Formula & Symmetry & System & Functional & Remark & CBM depth below vacuum [eV] & experimental value \\
\hline
AlGa2AsSb2(11-20) surface & P3m1 & film 8.5 angstroms in thickness & DFT-LDA & - & 4.22 & - \\
4H-carborundum(10-10) surface & - & H-passivated thin film, t = 5.3 Å & rev-vdW-DF2 & - & 2.12 & - \\
BiBe2I(11-20) surface & P3m1 & film 4.1 angstroms in thickness & r²SCAN & doubtful: the cells may differ in a second way, such as a distortion that only some of them made, so their differences needn't come from the stated change & 2.89 & - \\
magnesium ditantalate(0 0 1) surface & P4_2/mnm & film 18.4 angstroms in thickness & r²SCAN & - & 4.62 & - \\
Bi2PCl2I & Pmn2_1 & nanosheet, layer count 1 & DFT-LDA & - & 4.18 & - \\
hexagonal cadmium(II) telluride(10-10) surface & - & film 4.0 angstroms in thickness & PBE0@PBE & - & 3.14 & CdTe (cubic, F-43m): electron affinity = 4.28 eV \\
InGaAs2 & P3m1 & (11-20) surface, 8.4 Å film & GGA-PBE & - & 3.99 & - \\
ScN & - & (001) film, about 11 Å thick, with In for the outermost Sc & HSE & - & 3.26 & - \\
B4 magnesium selenide(11-20) surface & - & film 10.5 angstroms in thickness & r2SCAN+D3(BJ) & - & 3.01 & - \\
GaNO4(1 0 0) surface & I-4 & film 6.8 angstroms in thickness & DFT-LDA & - & 4.97 & - \\
ZnHgSSe(11-20) surface & R3m & film 8.1 angstroms in thickness & GGA-PBEsol & - & 4.50 & - \\
CdSn2SeTe2(0 1 0) surface & P2_1/m & film 6.6 angstroms in thickness & DFT-LDA & - & 4.67 & - \\
Si2GeN4 & P21/m & (010) surface, 6.0 Å film & GGA-PBE & - & 4.69 & - \\
AlGaCu2O4(10-10) surface & P-3m1 & film 7.6 angstroms in thickness & r²SCAN & - & 3.76 & - \\
Bi2Sb2S3Te3 & C2/m & nanosheet, 2 ML & PBE+D3(BJ) & - & 4.72 & - \\
Ge3Si3P4As2 & Cm & sheet, 1 layer & PBE+D3(BJ) & doubtful & 3.90 & - \\
rutile hafnium(IV) oxide(0 0 1) surface & P4_2/mnm & film 4.8 angstroms in thickness & r²SCAN & - & 1.80 & HfO2 (phase not stated): electron affinity = 2.5 eV \\
zinc-blende GaAs & F-43m & (110) surface, 4.0 Å film & vdW-DF-C09 & - & 3.58 & electron affinity = 4.07 eV (single crystal, (110) face, photoelectric threshold minus gap) \\
platinum disulphide & - & nanosheet & HSE & - & 4.33 & - \\
BiSbSTe2 & R3m & sheet, 3 layers & PBE+D3 & doubtful & 4.14 & - \\
Mg2CaSb2(0001) surface & P-3m1 & film 22.4 angstroms in thickness & r2SCAN+rVV10 & - & 2.64 & - \\
In3P2Sb(1 0 0) surface & I-4m2 & film 8.6 angstroms in thickness & GGA-PBE & - & 3.81 & - \\
Hg2AsI(11-20) surface & R3m & film 8.9 angstroms in thickness & r²SCAN & - & 3.73 & - \\
LaYO3 & C2/m & (010) surface, 3.8 Å film & GGA-PBE & - & 1.37 & - \\
ordered Hf0.5Zr0.5Se2 & - & neutral Zr-on-Hf antisite in a sheet, 36-atom host supercell & GGA-PBEsol & - & 5.18 & - \\
orthorhombic GeS & Pnma & sheet, 1 layer & DFT-LDA & - & 3.82 & GeS (Pnma): electron affinity = 4.11 eV (photoemission ionisation energy minus band gap) \\
AlBN2 & Cm & (010) surface, 6.8 Å film & optB88-vdW & - & 3.10 & - \\
InSc2YN4(1 0 0) surface & I-4m2 & film 6.9 angstroms in thickness & GGA-PBE & - & 2.54 & - \\
rock-salt SrS & Fm-3m & (110) surface, 8.5 Å film & revPBE+D3(BJ) & - & 1.70 & - \\
WCu2S2Se2 & Cmm2 & nanosheet, layer count 1 & PBE+D3(BJ) & doubtful & 4.12 & - \\
GaLuO3(0 0 1) surface & C2/m & film 6.0 angstroms in thickness & GGA-PBEsol & - & 4.42 & - \\
BiSbSeTe2 & - & nanosheet & DFT-LDA & doubtful & 4.82 & - \\